Task: estimate the PBEsol result for orthorhombic Zn2MgSeTe2 (No. 44).
Answer: calculated lowest direct band-gap energy E_dir 1.171 eV

Task: estimate the PET-OMat-S (machine-learned potential) result for rock-salt PbTe (No. 225).
Answer: V/N 35 Å^3/atom
In the lab, PbTe (Fm-3m) shows a volume of 33.60 Å³/atom (diffraction).

Task: estimate the PBEsol result for cubic Sr2SbVO6 (No. 225).
Answer: V/N 12 Å^3/atom

Task: estimate the HSE06+D3(BJ)-ATM result for chalcopyrite GaAgS2(110) surface (8.2 Å thick layer).
Answer: calculated lowest direct band-gap energy E_dir 2.782 eV
When bulk GaAgS2 (chalcopyrite, I-42d) is measured, the band gap is 2.6 eV (direct, approximate).